At the RPBE level, LiSn3 (F-43m) (compare: mixture) shows a volume in RPBE of 31.09 Å³ per atom and a formation energy in RPBE of -0.095 eV per atom.

According to PBE, KGeClF2 (P21/m) has a Fröhlich coupling α of the electrons of 6.53, a Fröhlich coupling α of the holes of 8.51, an electronic permittivity behind the polarons of 2.63, a static permittivity behind the polarons of 7.2 and a mean energy of the longitudinal polar phonons of 27 meV.

In experiments on BN (R3m), the density is 2.25 g/cm³ (rhombohedral). In experiments on BN (F-43m), the cohesive energy is 6.76 eV per atom (with the zero-point energy taken out). At the r²SCAN level, r-BN (R3m) shows a density of 2.22 g/cm³, an energy above competing phases of -1242 meV/atom and a cohesive energy of 6.87 eV/atom.

When MnBr2 (trigonal, P-3m1) is measured, the formation enthalpy is -379 kJ/mol (298 K). According to r2SCAN+U, manganese(II) bromide (MnBr2) (I-42d) has a formation energy of -1.2 eV/atom.

At the a learned potential, quasi-harmonic to first order, on a structure that the potential relaxed and DFT didn't level, Sm3Er3Tl2 (Im-3m) shows a thermal expansion along c at 300 K by a learned potential of 14.3 10⁻⁶/K.

According to HSE06, K2P2O5 (P-1) has a computed least direct gap of 7.12 eV.

According to r²SCAN, YCd2InS4 (P-3m1) has an electron effective mass of 0.22 m_e.

According to HSE06, NaTa(BO3)2 (R-3) has a volume of 11 Å³/atom.

According to r2SCAN+rVV10, Ca2C6P (P-3m1) has a magnetic moment of 0.0 μB/atom.

At the r2SCAN+rVV10 level, Sb2SeCl (R-3m) shows a formation energy of -0.4 eV/atom.

At the HSE06 level, Pb2CdWO6 (R3) shows a magnetic moment of 0.0 μB/atom.

At the r²SCAN level, LuMgIn2 (I4/mmm) shows a volume of 23 Å³/atom.